Manganese substituting for titanium in Sn2TiO4 (P42/mbc) (1 in 4) was studied in DD-r2SCANH, where its calculated widest gap near the Fermi level equals 1.301 eV, its calculated gap between filled and empty levels equals 1.301 eV, its net spin moment of the cell equals 3 μB and its largest spin moment on one atom equals 2.945 μB. In experiments on undoped Sn2TiO4 (P42/mbc), the band gap is 1.5 eV (powder, surface photovoltage spectroscopy).
Chlorine substituting for selenium (3-fold site) in Sr2GeSe4 (Ama2) (1 in 16) was studied in r2SCAN+rVV10, where its net spin moment of the cell equals 1 μB and its largest spin moment on one atom equals 0.243 μB.
Within OFR2, Ba3Ta2CrO9 (P-3m1) is found to have a net magnetic moment of 0.13 μB/atom.
Within r²SCAN, IrAg2Zn5 (C2/m) is found to have a lattice constant a of 5.631 Å, a lattice constant b of 5.631 Å and a lattice constant c of 7.869 Å.